Calculated properties

magnesium gallium selenide (#121) by evGW0@r2SCAN → calculated min. direct gap 2.688 eV [measured: MgGa2Se4 (defect chalcopyrite-like, tetragonal, I-4): band gap 2.96 eV (powder, 300 K, UV-Vis-NIR diffuse reflectance)]
BaBi2Se4 (#166) by HSE12 → calculated min. direct gap 1.351 eV
CaAl4As4Se (#160) by HSE06 hybrid DFT → calculated min. direct gap 1.903 eV
Bi4Se3O4 (Amm2) by r2SCAN+D3(BJ) → calculated min. direct gap 1.235 eV
Zr2TiPt3GeSi2 (#44), +2.25% shear strain between [010] and [001] by TASK → calculated min. direct gap 1.720 eV
ordered Mg0.5Cd0.5S (#160) by GW (G0W0 from HSE06) → calculated min. direct gap 3.548 eV
ordered BeS0.5Se0.5 (#115), +2% biaxial strain in the (100) plane, other dimensions held by r2SCAN meta-GGA → calculated min. direct gap 3.236 eV
SrNa2SiSSe3 (#8) by evGW@r2SCAN → calculated min. direct gap 4.474 eV
SrB2PtO6 (#148), +2% biaxial strain in the (11-20) plane by DFT-LDA → calculated min. direct gap 2.272 eV
ScBr2Cl (#1) by HSE06+D3(BJ) → calculated min. direct gap 4.479 eV
Ga2AlAs3 (#119) by HSE06 hybrid DFT → calculated min. direct gap 1.774 eV
Cs2LiRhF6 (#164) by HSE06 hybrid DFT → calculated min. direct gap 4.768 eV
YSbO4 (Cmmm) by HSE06 hybrid DFT → calculated min. direct gap 3.048 eV, mh* (harmonic average over directions) 1.930 mₑ
hafnia (#137), +4.5% uniaxial strain along [001], other dimensions held by DFT (PBEsol) → calculated min. direct gap 4.686 eV [measured: unstrained HfO2 (phase not stated): smallest direct gap 5.9 eV]
chalcopyrite zinc tin phosphide by DFT (PBEsol) → calculated min. direct gap 0.805 eV [measured: band gap 1.68 eV]
CdGePAs (#24) by HSE06 hybrid DFT → calculated min. direct gap 1.087 eV
ZrOTe (#129) by HSE06 hybrid DFT → calculated min. direct gap 1.642 eV
brownmillerite Sr2In2O5 (Ima2), +2.4% biaxial strain in the (100) plane by HSE06 hybrid DFT → calculated min. direct gap 2.334 eV
double perovskite NaLa2TaO6 by HSE12s+SOC → calculated min. direct gap 6.183 eV
CsLaO2 (#160) by r2SCAN meta-GGA → calculated min. direct gap 3.482 eV
AsSb3Se3Te3 (#6) by r2SCAN+rVV10+SOC → calculated min. direct gap 0.183 eV
Ti4Ni4In2BiSb (I-4), -1% biaxial strain in the (001) plane by r2SCAN meta-GGA → calculated min. direct gap 0.496 eV
In5ScN6 (P31m) by HSE06 hybrid DFT → calculated min. direct gap 1.656 eV, mh* (harmonic average over directions) 0.484 mₑ
Ge2Si (#119) by HSE06 hybrid DFT → calculated min. direct gap 1.083 eV